Crystal, Space group, Theory, Volume [Å³/atom], experimental value
spinel Mg2VO4, -, DFT-r2SCAN, 10.3, -
KCuMnF6, "C2/c, monoclinic", DFT-r2SCAN, 15.1, -
magnesium tin nitride, "Pna2_1, orthorhombic", DFT-r2SCAN, 13.9, -
Sm2Zn7, "Cmcm, orthorhombic", DFT-PBE, 18.5, -
MgVO2, "R-3m, rhombohedral", r²SCAN+U, 9.7, -
Zr5RuSb3, "P6_3/mcm, hexagonal", DFT-r2SCAN, 21.3, -
Pd6Sn2Sb, "P-62m, hexagonal", DFT-r2SCAN, 17.2, -
K2Ti3F12, "I4mm, tetragonal", r²SCAN+U, 15.7, -
Co6Ga2Se7S2, F222, DFT-r2SCAN, 21.4, -
Li4EuSb2, R-3m, r²SCAN+rVV10, 22.3, -
Bi2Po2Te, "R-3m, rhombohedral", r²SCAN+D4, 36.5, -
Ni19O21, Immm, r²SCAN+U, 9.4, -
Cm3NCl6, "P-1, triclinic", r²SCAN+rVV10, 25.2, -
ATH, "R3c, rhombohedral", r²SCAN+U+rVV10, 6.8, Al(OH)3 (P21/c): volume = 7.54 Å³/atom (diffraction)
BaCuS2, "P2_1/c, monoclinic", DFT-r2SCAN, 22.7, -
Na2LiScSb2, "P-4m2, tetragonal", DFT-r2SCAN, 27.1, -
KU2O6, "P4/nmm, tetragonal", r²SCAN+U, 16.9, -
Mn3Be, "Pm-3n, cubic", DFT-r2SCAN, 12.0, -
ScGeSe3, R-3, r²SCAN+rVV10, 24.8, -
AgV3S6, P-1, DFT-r2SCAN, 19.7, -
Sr2Cu2ThSe5, "C2/m, monoclinic", r²SCAN+rVV10, 24.7, -
Tl2BI6, I-42m, DFT-r2SCAN, 43.8, -
Be2(BO3)F, "R-3c, rhombohedral", DFT-PBE, 10.4, "volume = 10.16 Å³/atom (153 K, diffraction)"
La2LuCl9, Cmcm, DFT-HSE06, 28.7, -